Simulation summary

[PET-OMat-S (machine-learned potential)] calcium metal [Im-3m]: volume = 42.0 Å³/atom [measured: Ca (Fm-3m): volume 43.34 Å³/atom (diffraction)]